DFT results

According to r2SCAN, a Zn_Pd center (site 4 of 4) in Nb2Pd9In [P4/mmm] (substituted fraction x = 1/18) has a lattice constant a of 3.949 Å, a lattice constant c of 11.99 Å, a mean distance from the doped site to its 12 nearest neighbours of 2.804 Å and a change in volume per atom of 0.070 %. According to r2SCAN, Pt2CuAl [P4/mmm] has a lattice constant a of 3.971 Å and a lattice constant c of 3.488 Å. At the r2SCAN level, a Si_P center (site 5 of 5) in Ga5AlP5As [P1] (substituted fraction x = 1/10) shows a lattice constant a of 3.860 Å, a lattice constant b of 6.858 Å, a lattice constant c of 10.30 Å, a mean distance from the doped site to its 4 nearest neighbours of 2.372 Å and a change in volume per atom of 0.745 %. At the r2SCAN level, a Fe_Co center in Nb2Cr3Co [R-3m] (substituted fraction x = 1/4) (remark: doubtful: the cells may be in different spin or electronic states, so their differences needn't come from the stated change) shows a lattice constant a of 4.811 Å, a lattice constant c of 12.24 Å, a mean distance from the doped site to its 6 nearest neighbours of 2.476 Å and a change in volume per atom of 1.854 %. At the r2SCAN level, BaSrMg4 [F-43m] shows a lattice constant a of 9.232 Å. At the PBEsol level, a (10-10) surface slab of Sc3Pt2Ga3 (around 12 Å in thickness, indices relative to the ordered structure's axes) shows a lattice constant a of 3.330 Å, a lattice constant b of 7.032 Å, a mean distance to the nearest neighbour of 2.683 Å and a height between the outermost atoms of 10.44 Å. At the r2SCAN level, Y2Pd3RhGe4 [C222] shows a lattice constant a of 5.781 Å, a lattice constant b of 5.782 Å and a lattice constant c of 10.78 Å. According to r2SCAN, Cu10In5B5As2S18 [P1] (close pair) has a lattice constant a of 9.759 Å, a lattice constant b of 9.785 Å, a lattice constant c of 9.813 Å and a shortest distance between the two As atoms of 3.190 Å. At the r2SCAN level, a P_N center (site 2 of 4) in Ga5AlN4As2 [Cm] (substituted fraction x = 1/12) shows a lattice constant a of 12.97 Å, a lattice constant b of 3.481 Å, a lattice constant c of 8.218 Å, a mean distance from the doped site to its 4 nearest neighbours of 2.342 Å and a change in volume per atom of 3.015 %. According to r2SCAN, a Ti_Si center in A15 trimolybdenum silicide (substituted fraction x = 1/8) has a lattice constant a of 4.904 Å, a mean distance from the doped site to its 12 nearest neighbours of 2.777 Å and a change in volume per atom of 1.145 %. At the r2SCAN level, a Cd_Al center (4-fold site) in La2CuZn4Al3 [P-4m2] (16.7% Cd doping) shows a lattice constant a of 4.360 Å, a mean distance from the doped site to its 4 nearest neighbours of 2.609 Å and a change in volume per atom of 1.599 %. At the HSE06 level, Ga13Pb2Al10N25 [P1] (far pair) shows a lattice constant a of 7.806 Å, a lattice constant b of 9.558 Å, a lattice constant c of 9.566 Å and a shortest distance between the two Pb atoms of 5.396 Å. At the r2SCAN level, a Hf_Sc center in SrScSb [I4/mmm] (substituted fraction x = 1/10) shows a lattice constant a of 4.641 Å, a lattice constant c of 16.84 Å, a mean distance from the doped site to its 8 nearest neighbours of 3.115 Å and a change in volume per atom of -0.427 %. According to r2SCAN, Rh2NiAl3 [P4/mmm] has a lattice constant a of 2.961 Å, a lattice constant c of 8.728 Å, a density of 7.499 g/cm³, a mean distance to the nearest neighbour of 2.537 Å and a mean distance from Rh to its 14 nearest neighbours of 2.736 Å. At the HSE06 level, a Cd_Tl center in RbTlI2 [R3m] (substituted fraction x = 1/7) shows a lattice constant a of 5.024 Å, a lattice constant c of 26.20 Å, a mean distance from the doped site to its 6 nearest neighbours of 3.444 Å and a change in volume per atom of -1.242 %. According to r2SCAN, Mg3Pd12Ga [P4/mmm] has a lattice constant a of 3.936 Å and a lattice constant c of 15.55 Å. At the r2SCAN level, SrLaCu2As2 [P-3m1] shows a lattice constant a of 4.191 Å and a lattice constant c of 8.636 Å. According to r2SCAN, a Co_Ir center (4-fold site) in Y2Ir3PdGa4 [C222] (substituted fraction x = 1/9) has a lattice constant a of 5.833 Å, a lattice constant b of 5.835 Å, a lattice constant c of 10.45 Å, a mean distance from the doped site to its 4 nearest neighbours of 2.390 Å and a change in volume per atom of -0.883 %. At the PBEsol level, Fe2NiAs [I-4] shows a lattice constant a of 9.098 Å, a lattice constant c of 4.523 Å, a density of 8.704 g/cm³, a mean distance to the nearest neighbour of 2.313 Å and a shortest distance between two atoms of 2.280 Å. According to r2SCAN, Ge substituting for Sb (next to 4 Ga) in InGaPSb [P-4m2] (1 in 8) has a lattice constant a of 4.202 Å, a lattice constant c of 12.14 Å, a mean distance from the doped site to its 4 nearest neighbours of 2.444 Å and a change in volume per atom of -1.544 %. According to r2SCAN, YAg6Al4 [P-6m2] has a lattice constant a of 7.378 Å and a lattice constant c of 4.234 Å. When MgHoSn (I4/mmm) is measured, a = 4.358, c = 15.784 Å (powder X-ray diffraction). According to PBEsol, MgHoSn [I4/mmm] has a lattice constant a of 4.371 Å, a lattice constant c of 15.92 Å, a density of 6.725 g/cm³, a mean distance to the nearest neighbour of 3.078 Å and a shortest distance between two atoms of 3.049 Å. At the r2SCAN level, I substituting for S in chalcopyrite CuGaS2 [I-42d] (1 in 16) shows a lattice constant a of 5.372 Å, a lattice constant c of 10.71 Å, a mean distance from the doped site to its 4 nearest neighbours of 2.762 Å and a change in volume per atom of 3.948 %. At the HSE06 level, MgCdS2 [R3m] shows a lattice constant a of 4.085 Å, a lattice constant c of 40.00 Å, a density of 3.461 g/cm³, a mean distance to the nearest neighbour of 2.483 Å and a shortest distance between two atoms of 2.447 Å. According to r2SCAN, H3GaNF3 [C2] has a lattice constant a of 5.443 Å, a lattice constant b of 9.701 Å and a lattice constant c of 5.444 Å. According to r²SCAN+rVV10, a Bi_Mo center in W2MoTe6 [P-6m2] (substituted fraction x = 1/4) has a lattice constant a of 3.577 Å, a lattice constant c of 22.21 Å, a mean distance from the doped site to its 6 nearest neighbours of 3.007 Å and a change in volume per atom of 3.004 %. According to r2SCAN, Pd5Se2 [C2/c] has a lattice constant a of 13.72 Å, a lattice constant b of 6.071 Å, a lattice constant c of 5.537 Å, a density of 9.966 g/cm³, a mean distance to the nearest neighbour of 2.488 Å and a β of the conventional cell of 94.41 °. At the HSE06 level, a Sr_Ca center in okayamalite (Ca2B2SiO7) (substituted fraction x = 1/8) shows a lattice constant a of 7.112 Å, a lattice constant c of 4.854 Å, a mean distance from the doped site to its 8 nearest neighbours of 2.503 Å and a change in volume per atom of 1.218 %. According to r2SCAN, a Sr_Rh center in WRh3 [P63/mmc] (8.33% Sr doping) has a lattice constant a of 5.633 Å, a lattice constant c of 4.413 Å, a mean distance from the doped site to its 12 nearest neighbours of 2.869 Å and a change in volume per atom of 6.843 %. At the r2SCAN level, a Zr_Y center in Y2PtCu4Ga3 [P-4m2] (substituted fraction x = 1/8) shows a lattice constant a of 3.969 Å, a lattice constant c of 10.56 Å, a mean distance from the doped site to its 16 nearest neighbours of 3.140 Å and a change in volume per atom of -1.096 %. According to r2SCAN, a Zn_Ag center in RbAg2PS2Se2 [C2] (substituted fraction x = 1/8) has a lattice constant a of 10.73 Å, a lattice constant b of 6.607 Å, a lattice constant c of 7.470 Å, a mean distance from the doped site to its 5 nearest neighbours of 2.562 Å and a change in volume per atom of 3.535 %. When GaS (R-3m) is measured, a = 3.605, c = 23.45 Å (3-layer polytype, powder X-ray diffraction). At the r²SCAN+rVV10 level, gallium(II) sulfide [R-3m] shows a lattice constant a of 3.588 Å and a lattice constant c of 23.25 Å.